First-principles data

Within r²SCAN+rVV10, CsAgHfTe₂S in P2₁/m, No. 11 is found to have an E_f of -1.14 eV/atom.
A H interstitial (Hᵢ) in alpha-SrSiO₃ was studied in the study of a defect (r²SCAN, against HSE06's band edges), where its defect formation enthalpy at mid-gap EF under the growth conditions most favourable to the defect equals 1.12 eV.
ScPt₇ in Fm-3m, No. 225 was studied in PBEsol, where its mass per unit volume equals 19.18 g/cc, its decomposition energy (negative if stable) equals 19 meV per atom and its Fermi-level density of states equals 1.13 per eV per atom.
Within r²SCAN, ordered Sc₀.₂₅Ga₀.₇₅N in Cm, No. 8 is found to have an electronic part of the relative permittivity at the r²SCAN level of 5.77.
YHg2 in P6/mmm was studied in r²SCAN, where its E_f equals -0.49 eV/atom.
Within PBEsol, HfGe4O10 in C2/m is found to have a mass per unit volume of 6.54 g/cc and a decomposition energy (negative if stable) of 69 meV per atom.
Within r²SCAN+rVV10, a neutral vacant S site (Va(S)) in Sr₃Zn₂As₂S₂ in R-3m, No. 166 (S-rich) is found to have a formation energy of 5.40 eV.
AgBO2 in Cc was studied in r²SCAN, where its theoretical electronic band gap equals 1.69 eV.
Within r²SCAN, bismuthinite (Bi2S3) in Pnma is found to have a volume per atom of 26.1 A^3/atom. As measured, Bi2S3 (Pnma) has a volume of 25.35 Å³/atom (diffraction).
Within r²SCAN+rVV10, CsBO₂ in Pnma, No. 62 is found to have a volume per atom of 17.8 A^3/atom. In the lab, CsBO2 (R-3c) shows a volume of 18.71 Å³/atom (diffraction).
Within r²SCAN+rVV10, the (010) surface of K3BiO in Cm is found to have a valence band maximum below the vacuum level of 2.83 eV.
Within r²SCAN+rVV10, Rb₂ScHfO₃N in Pmm2, No. 25 is found to have a modulus of rigidity of 66 GPa and a Young modulus of 167 GPa.
Within r²SCAN, ordered Hg₀.₂₅Zn₀.₇₅Te in I-42m, No. 121 is found to have a modulus of rigidity of 22 GPa and a Young modulus of 57 GPa.
Within r²SCAN, with faces that a learned potential relaxed and DFT didn't, YAsTe in P4/nmm, No. 129 is found to have a formation energy of a 5 nm nanoparticle from MLIP-relaxed slabs (no DFT relaxation) of -1.170 eV/atom.
The (310) surface of CoGeO4 in Cmmm was studied in r²SCAN, where its E_surf equals 1.03 J m-2.
MgSi10B2O24 in Cm was studied in HSE06, where its theoretical electronic band gap equals 6.83 eV.